Simulation summary

Crystal	Space group	Case	Method	Remark	Result	experimental value
bismuth iridate pyrochlore	-	+0.8% uniaxial strain along [111]	DFT-r2SCAN	-	lattice parameter a 10.37 Å; density 10.89 g/cc; average nearest-neighbor distance 2.080 Å; minimum first-shell coordination distance d_min of Ir 2.015 Å; maximum first-shell Ir–neighbour separation r_max 2.027 Å; ⟨ε⊥⟩ -0.245 %	unstrained Bi2Ir2O7 (cubic pyrochlore, Fd-3m): a = 10.311 Å (single crystal, 90 K, single-crystal X-ray diffraction)
tetragonal GdCoPb₅	P4/mmm	+1% biaxial strain in the (001) plane	DFT-PBEsol	-	lattice parameter a 4.785 Å; c lattice constant 7.852 Å; density 11.57 g/cc; average nearest-neighbor distance 2.997 Å; minimum first-shell coordination distance d_min of Gd 3.381 Å; maximum first-shell Gd–neighbour separation r_max 3.383 Å	-
triclinic C₈H₂₆Al₂N₄	P1̄	at 1.5 GPa	r²SCAN+D3(BJ)	-	lattice parameter a 5.835 Å; unit-cell edge length b 6.569 Å; c lattice constant 8.290 Å; density 1.301 g/cc; average nearest-neighbor distance 1.178 Å; minimum first-shell coordination distance d_min of Al 1.582 Å	-
trigonal HfSnPtTe₆	P3m1	-	r²SCAN+D3(BJ)	-	lattice parameter a 4.051 Å; c lattice constant 18.61 Å; density 7.900 g/cc; average nearest-neighbor distance 2.840 Å; minimum first-shell coordination distance d_min of Pt 2.696 Å; maximum first-shell Pt–neighbour separation r_max 2.699 Å	-
orthorhombic CSe	Pnma	at 1 GPa	HSE06+D3	doubtful: two programs disagree under rev-vdW-DF2	lattice parameter a 7.983 Å; c lattice constant 4.098 Å	-
TiVCr2N4	Pmmm	at 6 GPa	DFT-r2SCAN	-	lattice parameter a 2.940 Å; unit-cell edge length b 4.167 Å; c lattice constant 5.885 Å; density 5.961 g/cc; average nearest-neighbor distance 2.075 Å; minimum first-shell coordination distance d_min of N 2.066 Å	-
orthorhombic ordered BaMgSi₀.₅Ge₀.₅	Pmc2₁	-	DFT-r2SCAN	-	lattice parameter a 4.788 Å; unit-cell edge length b 8.559 Å; c lattice constant 8.223 Å; density 4.179 g/cc; average nearest-neighbor distance 3.023 Å	-
Ru2Co8In5Ga	I4/mmm	-	DFT-r2SCAN	-	lattice parameter a 4.306 Å; c lattice constant 24.53 Å; density 9.620 g/cc; average nearest-neighbor distance 2.602 Å	-